Calculated properties

Q: What does RPA give for hexagonal scandium germanide Sc5Ge3 (P63/mcm, hexagonal) (at the r2SCAN geometry)?
A: The energy of formation is -0.89 eV/atom.

Q: What does r2SCAN+D4 give for monoclinic AlVTe2O8 (P21/c, monoclinic)?
A: The lattice constant a is 7.893 Å, the lattice constant b is 4.806 Å, the lattice constant c is 17.588 Å and the cell angle β is 113.14 degrees.
When it is measured, a = 7.935 Å (298 K, X-ray diffraction, on the paper's own axes).

Task: estimate the HSE06 result for orthorhombic indium bromide InBr (Cmcm, orthorhombic) (remark: of the electrons alone, at long wavelengths).
Answer: refractive index 2.46 and birefringence 0.183

Q: What does LDA give for β-pyrochlore KOs2O6?
A: The energy of formation is -1.51 eV/atom.

Q: What does r2SCANh give for rock-salt EuSe?
A: The bulk modulus is 45 GPa.
Experimentally, it has a bulk modulus of 48 GPa (cubic).

Q: What does DD-RSH-CAM with spin-orbit coupling give for orthorhombic GeSe (lattice parameters and atomic positions from r2SCAN+rVV10)?
A: The calculated band gap is 1.29 eV.
In the lab, GeSe (Pnma) shows a band gap of 1.16 eV (orthorhombic).

Task: estimate the optB88-vdW result for rhombohedral AgBiP2Se6 (R-3, rhombohedral).
Answer: lattice constant a 6.733 Å and lattice constant c 39.911 Å
Experiment gives it a = 6.652, c = 39.615 Å (single crystal, 298 K, single-crystal X-ray diffraction).

Q: What does r2SCAN give for antifluorite Li2S?
A: The lattice constant a is 5.690 Å.
Experimentally, it has a = 5.71 Å (fluorite, X-ray diffraction).

Q: What does r2SCAN0 give for rhombohedral thorium nitride Th3N4 (R-3m, rhombohedral)?
A: The lattice constant a is 3.858 Å and the lattice constant c is 27.456 Å.
Experimentally, Th3N4 (R-3m) has a = 3.871, c = 27.385 Å (Al4C3 type, 298 K, X-ray powder diffraction).

Task: estimate the B3LYP result for orthorhombic iridium sulfide IrS2 (Pnma, orthorhombic).
Answer: calculated least direct gap 1.80 eV
When it is measured, the optical gap is 0.9 eV (298 K).

Task: estimate the vdW-DF2 result for skutterudite CeFe4P12.
Answer: net moment 0.00 μB/atom

Q: What does PBE give for orthorhombic silver cadmium gallium sulfide AgCd2GaS4 (Pmn21, orthorhombic)?
A: The volume is 24.1 Å³/atom.
In experiments on AgCd2GaS4 (Pmn21), the volume is 23.30 Å³/atom (293 K, diffraction).

Task: estimate the r2SCAN result for 1T-TiS2.
Answer: cohesive energy 5.01 eV per atom
When it is measured, the cohesive energy is 4.94 eV per atom (heats of formation).

Q: What does PBE give for FeB-type HfSi (Pnma)?
A: The lattice constant a is 6.905 Å, the lattice constant b is 3.793 Å and the lattice constant c is 5.250 Å.
In the lab, it shows a = 6.889, b = 3.772, c = 5.223 Å (diffraction, on the paper's own axes).

Q: What does vdW-DF-cx give for triclinic FeGe(OH)6 (P1, triclinic)?
A: The volume is 7.4 Å³/atom.

Q: What does HSE06 give for orthorhombic PbHfO3 (Pbam, orthorhombic)?
A: The isotropic shear modulus is 77.5 GPa, the isotropic Young's modulus is 193 GPa, the isotropic Poisson's ratio is 0.247, the elastic constant C11 is 189 GPa, the elastic constant C12 is 78.6 GPa and the elastic constant C13 is 59.0 GPa.